tantalum pentafluoride (I4/m) by PET-OMat-S+D3(BJ) (machine-learned potential) => C44 13.26 GPa, νH 0.198
gallium telluride, two-dimensional crystal by r2SCAN+D3(BJ) => average in-plane Young's modulus Y2D 65.69 N/m
Al1 In1 O3 (P6₃/mmc), +1.5% biaxial strain in the (0001) plane by LAK => volume 11.3 Å³ per atom
bismuth antimonate (P-4m2), at 10 GPa by DFT-PBEsol => change in cell volume -5.993 %
1T-HfS2 (P-3m1), +1% uniaxial strain along [1-100] by GW (G0W0@LDA) => computed E_gap 1.86 eV [experiment: unstrained HfS2 (P-3m1): band gap 1.96 eV (indirect)]
Pb1 Sn1 (P4/mmm) by DFT-PBEsol => formation energy from the elements 0.13 eV atom⁻¹
Cr1 N2 Ti1 (P4/mmm), +1.2% biaxial strain in the (110) plane by MACE-MPA-0 (machine-learned potential) => volume 9.0 Å³ per atom
N2 O1 Zr2 (P1), -3% uniaxial strain along [001] by DFT-PBE (remark: doubtful) => electron band mass 0.93 m_0
Al2 As3 Ga1 (P3m1), +1.2% biaxial strain in the (0001) plane by GFN1-xTB (tight binding) (remark: without LO-TO splitting) => highest Γ-point phonon frequency 345 1/cm
GeSi7 (Amm2), at 1.5 GPa by HSE06@PBE => computed E_gap 1.03 eV
NaCl-type zirconium monophosphide by DFT (LDA) => volume 17.6 Å³ per atom [experiment: volume 18.30 Å³/atom (diffraction)]
Ce1 Co2 La1 Si2 (P4mm) by PET-OMat-S (machine-learned potential) => C44 49.33 GPa